Simulation summary

CuInTe2 [I-42d]; r²SCAN; unit cell dimension a 6.238 angstrom; unit-cell edge length c 12.449 angstrom; vs lab value: a = 6.179, c = 12.365 Å (chalcopyrite, 298 K)
BaMn2P2 [I4/mmm, no. 139]; vdW-DF-cx; unit cell dimension a 3.754 angstrom; unit-cell edge length c 12.668 angstrom; vs lab value: a = 4.037, c = 13.061 Å
CsSmGeSe4 [P2_12_12_1, no. 19]; RPBE; unit cell dimension a 7.002 angstrom; b-axis lattice constant 7.318 angstrom; unit-cell edge length c 19.474 angstrom; vs lab value: a = 6.707, b = 7.067, c = 18.334 Å (298 K, diffraction, on the paper's own axes)
K6Yb3P5S20 [C2/c, no. 15]; revPBE+D3 (remark: it relaxed far from the starting structure); unit cell dimension a 26.813 angstrom; b-axis lattice constant 12.334 angstrom; unit-cell edge length c 24.783 angstrom; beta 116.91 °
antifluorite lithium telluride; AM05; unit cell dimension a 6.491 angstrom; vs lab value: a = 6.517 Å (antifluorite)
gadolinium scandate [Pnma, no. 62]; r2SCAN+rVV10; unit cell dimension a 5.739 angstrom; b-axis lattice constant 7.913 angstrom; unit-cell edge length c 5.464 angstrom; vs lab value: a = 5.742, b = 7.926, c = 5.482 Å (diffraction, on the paper's own axes)
scheelite-type europium(II) tungstate; HSE06; unit cell dimension a 5.447 angstrom; unit-cell edge length c 11.983 angstrom; vs lab value: a = 5.411, c = 11.936 Å (scheelite type)
Ba6SbB3S12 [P21/c]; optB86b-vdW; unit cell dimension a 12.857 angstrom; b-axis lattice constant 21.034 angstrom; unit-cell edge length c 8.340 angstrom; beta 101.52 °
tellurium tetrachloride [C2/c, no. 15]; vdW-DF-cx; unit cell dimension a 17.089 angstrom; b-axis lattice constant 10.636 angstrom; unit-cell edge length c 15.232 angstrom; beta 116.65 °
spinel ZnGa2O4 [Fd-3m]; HSE06; unit cell dimension a 8.336 angstrom; vs lab value: a = 8.333 Å (powder, X-ray diffraction)
pentatitanium trisilicide [P6_3/mcm, no. 193]; BLYP; unit cell dimension a 7.550 angstrom; unit-cell edge length c 5.210 angstrom; vs lab value: a = 7.46, c = 5.152 Å (X-ray and neutron diffraction)
calcium metaniobate [Pbcn, no. 60]; BLYP; unit cell dimension a 15.189 angstrom; b-axis lattice constant 6.037 angstrom; unit-cell edge length c 5.282 angstrom; vs lab value: a = 14.981, b = 5.749, c = 5.224 Å (powder, X-ray diffraction, on the paper's own axes)
scheelite LLF; PBE; unit cell dimension a 5.189 angstrom; unit-cell edge length c 10.652 angstrom; vs lab value: a = 5.132, c = 10.59 Å (scheelite type)
YbCd6 [I23, no. 197]; revPBE; unit cell dimension a 16.026 angstrom; vs lab value: a = 15.638 Å (diffraction)
antifluorite diberyllium boride; r2SCAN+D3; unit cell dimension a 4.542 angstrom; vs lab value: a = 4.67 Å (cubic)
KZn4(BO3)3 [P2/c]; BEEF-vdW; unit cell dimension a 7.006 angstrom; b-axis lattice constant 5.059 angstrom; unit-cell edge length c 12.787 angstrom; beta 93.45 °
K2CuIn3Se6 [C2/c, no. 15]; r²SCAN; unit cell dimension a 11.554 angstrom; b-axis lattice constant 11.565 angstrom; unit-cell edge length c 21.407 angstrom; beta 97.84 °
RbBiGeS4 [P2_1/c, no. 14]; vdW-DF-cx; unit cell dimension a 6.542 angstrom; b-axis lattice constant 6.746 angstrom; unit-cell edge length c 17.877 angstrom; beta 108.54 °
Ca2MgSi2O7 [P-421m]; r2SCAN+D4; unit cell dimension a 7.799 angstrom; unit-cell edge length c 4.968 angstrom; vs lab value: a = 7.84, c = 5.015 Å (åkermanite)
CsErZnSe3 [Cmcm, no. 63]; PBE0; unit cell dimension a 4.139 angstrom; b-axis lattice constant 16.142 angstrom; unit-cell edge length c 10.900 angstrom; vs lab value: a = 4.117, b = 15.816, c = 10.857 Å (153 K, diffraction, on the paper's own axes)
ZnSc2S4 thiospinel; revPBE; unit cell dimension a 10.626 angstrom; vs lab value: a = 10.483 Å (spinel)
chalcopyrite magnesium silicon phosphide [I-42d, no. 122]; LDA; unit cell dimension a 5.680 angstrom; unit-cell edge length c 10.051 angstrom; vs lab value: a = 5.721 Å (chalcopyrite, 298 K)
Sr2(VO)3(SeO3)5 [Pnma, no. 62]; PBE; unit cell dimension a 17.237 angstrom; b-axis lattice constant 10.795 angstrom; unit-cell edge length c 9.201 angstrom; vs lab value: a = 16.921, b = 10.644, c = 9.059 Å (293 K, diffraction, on the paper's own axes)
B2 ZrRu; HSEsol; unit cell dimension a 3.225 angstrom; vs lab value: a = 3.253 Å (diffraction)
La4Cu6MnS10 [P-1]; PBE; unit cell dimension a 6.632 angstrom; b-axis lattice constant 7.313 angstrom; unit-cell edge length c 8.843 angstrom; α 83.38 °; beta 74.32 °; interaxial angle gamma 89.65 °
diindium tritelluride [Imm2, no. 44]; LDA; unit cell dimension a 4.316 angstrom; b-axis lattice constant 12.880 angstrom; unit-cell edge length c 6.064 angstrom
Na2Be4(B2O5)(BO3)2 [P1, no. 1]; B3LYP; unit cell dimension a 8.858 angstrom; b-axis lattice constant 12.887 angstrom; unit-cell edge length c 15.294 angstrom; α 89.97 °; beta 89.97 °; interaxial angle gamma 69.84 °
cubic antimony(III) oxide; AM05; unit cell dimension a 11.301 angstrom; vs lab value: a = 11.16 Å (D6_1 (cubic), diffraction)
B2 PdAl [Pm-3m]; HSE06+D3; unit cell dimension a 3.005 angstrom; vs lab value: a = 3.046 Å (CsCl type (B2), high-temperature form, X-ray diffraction)
GdAl2 [Fd-3m, no. 227]; r²SCAN; unit cell dimension a 7.883 angstrom; vs lab value: a = 7.9 Å (Cu2Mg type)
orthorhombic europium trifluoride; vdW-DF3-opt2; unit cell dimension a 6.647 angstrom; b-axis lattice constant 7.035 angstrom; unit-cell edge length c 4.373 angstrom; vs lab value: a = 6.623, b = 7.018, c = 4.396 Å (293 K, X-ray diffraction, on the paper's own axes)
fluorite-type cobalt disilicide [Fm-3m, no. 225]; HSEsol; unit cell dimension a 5.266 angstrom; vs lab value: a = 5.365 Å